Simulation summary

crystal & space group & case & theory & remark & result & lab value \\
\hline
Cd₄Te₅Zn & I-4, tetragonal & neutral Zn self-interstitial, supercell of 30 atoms & DD-PBE0+SOC & - & calculated widest gap in the density of states around EF 1.160 eV; calculated energy gap between occupied and unoccupied states 1.160 eV & undoped Cd4Te5Zn (alloy, F-43m): band gap 1.57 eV (300 K, optical transmission cut-on) \\
Ga2AlP2As & P3m1 & neutral Al vacancy (next to 1 As and 3 P), 36-atom cell & DD-r²SCANH & doubtful: the moment doesn't fit the electron count, so bands are partly filled on this k-mesh & calculated widest gap in the density of states around EF 1.022 eV; calculated energy gap between occupied and unoccupied states 0.000 eV; total spin magnetic moment of the cell 2 Bohr magnetons; max. atomic spin moment ms 0.276 Bohr magnetons & - \\
Ra2ZrSnO6 & Fm-3m & neutral Ra-on-Zr antisite, 40-atom cell & rev-vdW-DF2 & - & calculated widest gap in the density of states around EF 3.327 eV; calculated energy gap between occupied and unoccupied states 0.000 eV & - \\
InS & Pnnm, orthorhombic & Ti replacing In, doped with 25% titanium & HISS & doubtful & calculated widest gap in the density of states around EF 1.159 eV & undoped InS (Pnnm): band gap 1.9 eV (single crystal, 300 K, optical measurements) \\
AlGa₃In₂N₆ & R3, rhombohedral & - & HSE & - & calculated widest gap in the density of states around EF 2.448 eV; calculated energy gap between occupied and unoccupied states 2.448 eV & - \\
CsScHgF6 & P312 & O substituting for F, 16.7% O & DD-r²SCANH & - & calculated widest gap in the density of states around EF 7.487 eV; calculated energy gap between occupied and unoccupied states 7.487 eV; total spin magnetic moment of the cell 1 Bohr magnetons; max. atomic spin moment ms 0.915 Bohr magnetons & - \\
LiO₆RuSc₂ & P2₁/c, monoclinic & neutral Li antisite on the Ru site, supercell of 40 atoms & M06-SX & not the ground state & calculated widest gap in the density of states around EF 0.686 eV; calculated energy gap between occupied and unoccupied states 0.686 eV; total spin magnetic moment of the cell 5 Bohr magnetons; max. atomic spin moment ms 1.512 Bohr magnetons & - \\
Ge3SiC4 & Cm & P substituting for C (site 3 of 3), 1 in 16 & HSE & - & calculated widest gap in the density of states around EF 0.374 eV; calculated energy gap between occupied and unoccupied states 0.000 eV & - \\
NaO₂Tl & P6₃/mmc, hexagonal & neutral Na-site vacancy, supercell of 32 atoms & HSE & - & calculated widest gap in the density of states around EF 1.314 eV; calculated energy gap between occupied and unoccupied states 0.000 eV; total spin magnetic moment of the cell 1 Bohr magnetons; max. atomic spin moment ms 0.096 Bohr magnetons & - \\
chalcopyrite As₂CdGe & I-42d, tetragonal & Ru replacing Cd, substitution level 1/10 & HSE & - & calculated widest gap in the density of states around EF 0.497 eV; calculated energy gap between occupied and unoccupied states 0.000 eV & undoped As2CdGe (I-42d): band gap 0.57 eV \\
As₂Fe₃Ti₂ & R3m, rhombohedral & neutral Fe-site vacancy (site 2 of 3), supercell of 28 atoms & TASK & - & calculated widest gap in the density of states around EF 0.429 eV; calculated energy gap between occupied and unoccupied states 0.000 eV & - \\
CSi & P3m1, trigonal & Na replacing Si (site 3 of 5), substitution level 1/35 & r²SCAN+D3(BJ) & - & calculated widest gap in the density of states around EF 0.856 eV; calculated energy gap between occupied and unoccupied states 0.856 eV & undoped CSi (3C): band gap 2.3 eV (indirect; same value listed for 0 K and room temperature) \\
zinc-blende SeZn & - & Ni replacing Zn, doped with 12.5% nickel & HSE & doubtful: the cells may be in different spin or electronic states, so their differences needn't come from the stated change & calculated widest gap in the density of states around EF 0.838 eV; calculated energy gap between occupied and unoccupied states 0.838 eV; max. atomic spin moment ms 1.512 Bohr magnetons & SeZn (F-43m): band gap 2.7 eV (p-type) \\
Cd2Zn2S3Te & Pm & - & LDA & - & calculated widest gap in the density of states around EF 0.666 eV; calculated energy gap between occupied and unoccupied states 0.666 eV & - \\
BaV2O6 & C222 & - & DD-r²SCANH & - & calculated widest gap in the density of states around EF 5.846 eV; calculated energy gap between occupied and unoccupied states 5.846 eV & - \\
CuNbO₃ & P-1, triclinic & Ag replacing Cu, substitution level 1/6 & SCAN+rVV10 & - & calculated widest gap in the density of states around EF 1.317 eV; calculated energy gap between occupied and unoccupied states 1.317 eV & undoped CuNbO3 (C2/m): band gap 2.0 eV (approximate value) \\
Cs₂S₄Zn₃ & Ibam, orthorhombic & Al replacing Zn (site 2 of 2), substitution level 1/12 & r²SCAN+rVV10 & - & calculated widest gap in the density of states around EF 3.429 eV; calculated energy gap between occupied and unoccupied states 0.000 eV & - \\
Al₇GaN₈ & Fmm2, orthorhombic & neutral N-site vacancy (site 2 of 5), supercell of 64 atoms & HSE & - & calculated widest gap in the density of states around EF 2.250 eV; calculated energy gap between occupied and unoccupied states 1.429 eV; total spin magnetic moment of the cell 1 Bohr magnetons; max. atomic spin moment ms 0.081 Bohr magnetons & - \\
Ag₂Cl₆PbSn & R3, rhombohedral & - & r²SCAN & - & calculated widest gap in the density of states around EF 3.154 eV; calculated energy gap between occupied and unoccupied states 3.154 eV & - \\
3R-CuGaO₂ & - & Rh replacing Cu, doped with 25% rhodium & ωB97X & doubtful & calculated widest gap in the density of states around EF 5.591 eV; calculated energy gap between occupied and unoccupied states 5.591 eV & undoped CuGaO2 (R-3m): band gap 2.55 eV (powder, optical absorption) \\
SrH4N2 & Fddd & - & HSE & - & calculated widest gap in the density of states around EF 3.776 eV; calculated energy gap between occupied and unoccupied states 3.776 eV & - \\
AlInP₂ & I-42d, tetragonal & - & HSE & - & calculated widest gap in the density of states around EF 2.354 eV; calculated energy gap between occupied and unoccupied states 2.354 eV & Al0.5In0.5P (alloy, F-43m): smallest direct gap 2.61 eV (film, 6e+17 carriers per cm³, p-type cladding layer in laser structure, photoreflectance) \\
SnSSe & F-43m & Br substituting for S, 1 in 16 & r²SCAN & - & calculated widest gap in the density of states around EF 0.904 eV; calculated energy gap between occupied and unoccupied states 0.000 eV & SnSSe (alloy, P-3m1): band gap 1.59 eV (nanostructure, diffuse reflectance) \\
thortveitite (O₇Sc₂Si₂) & C2/m, monoclinic & Na replacing Sc, substitution level 1/6 & HSE & - & calculated widest gap in the density of states around EF 5.376 eV; calculated energy gap between occupied and unoccupied states 0.441 eV; total spin magnetic moment of the cell 2 Bohr magnetons; max. atomic spin moment ms 0.308 Bohr magnetons & - \\